Calculated properties

ScVO₄ (scandium vanadate) (P2₁2₁2) | HSE06 | calculated least direct gap 4.33 eV; vs experiment: ScVO4 (I41/amd): optical gap = 3.49 eV (77 K, lowest band of the luminescence excitation spectrum)
YSc₄N₅ (yttrium scandium nitride) (C2/m) | r²SCAN | calculated least direct gap 0.56 eV
ScBe₂CN (P3m1) | HSE06 | calculated least direct gap 2.65 eV
CoScZrO5 (P-1) | r2SCAN+U | calculated least direct gap 2.77 eV
Ca₃Ga₃As₄ (calcium gallium arsenide) (C2/m) | r²SCAN | calculated least direct gap 0.87 eV
Ba₂ZrTiO₆ (barium zirconium titanium oxide) (Fm3̄m) | HSE06 | calculated least direct gap 3.87 eV | calculated band gap with spin-orbit coupling 3.85 eV; vs experiment: Ba2ZrTiO6 (alloy, Pm-3m): band gap = 3.3 eV (diffuse reflectance)
SrLaFeMoO6 (P21) | r2SCAN+U | calculated least direct gap 0.91 eV
SiAs₂Se₅ (C2/m) | r²SCAN | calculated least direct gap 1.31 eV